DFT results

With PBE, we obtain for Sn2P2Se6 [P21/c] a computed band gap of 1.29 eV. Measurements on Sn2P2Se6 (P21/c) find a band gap of 1.73 eV (single crystal).
With r²SCAN+rVV10, corrected for spin-orbit coupling, we obtain for RhHf [Pm3̄m, #221] a formation energy of -0.88 eV/atom. In the lab, it shows a formation enthalpy of -191.6 kJ/mol, or -0.9929 eV/atom (experimental value quoted from Topor and Kleppa).
Calculations on CsCl-type thallium monoiodide [Pm3̄m, #221] with rev-vdW-DF2 (remark: without LO-TO splitting) yield a top zone-centre optical mode of 34 cm-1. Experimentally, TlI (Pm-3m) has a zone-centre TO phonon of 53 cm⁻¹ (CsCl type, infrared absorption).
With r²SCAN+rVV10, we obtain for Ga₂BaSi₂O₈ [C2/c, #15] a static εr of 7.9. As measured, Ga2BaSi2O8 (phase not stated) has a static permittivity of 7.6 (ceramic, at microwave frequency).
Calculations on scheelite-type potassium metaperiodate with RPBE (remark: of the electrons alone, at long wavelengths) yield an optical index n of 1.54 and a Δn of 0.0182. In the lab, KIO4 (I41/a) shows a refractive index of 1.6205 (tetragonal, at 589 nm).
With HSE06, we obtain for AgInTe2 [I-42d] a computed band gap of 1.01 eV. As measured, it has a band gap of 0.97 eV (chalcopyrite, 300 K).
With PBE+D3, we obtain for antiperovskite Ni₃MgC a spin moment of nickel of 0.00 Bohr magnetons.
Calculations on scheelite-type barium tungsten oxide [I4₁/a, #88] (at the r2SCAN geometry) with GLLB-SC yield a computed band gap of 7.42 eV.
With PBE0, we obtain for ZnErCsTe₃ [Cmcm, #63] (lattice parameters and atomic positions from r2SCAN+rVV10) (remark: 4f levels left out) a computed smallest direct gap of 2.75 eV. Experiment gives ZnErCsTe3 (Cmcm) a band gap of 2.12 eV (approximate value).
With r²SCAN+rVV10, we obtain for B2 CoHf [Pm3̄m, #221] an a of 3.157 Å. Measurements on it find a = 3.164 Å (diffraction).
With r²SCAN0, we obtain for Tl4Ta2S11 [P-1] an a of 8.059 Å, a unit-cell edge length b of 9.054 Å, a c of 13.290 Å, an α of 72.08 °, a beta of 88.88 ° and a lattice angle γ of 84.83 °.
With optB86b-vdW, we obtain for hcp Co [P63/mmc] a cell volume per atom of 10.6 Å3/atom. As measured, it has a volume of 11.07 Å³/atom (diffraction).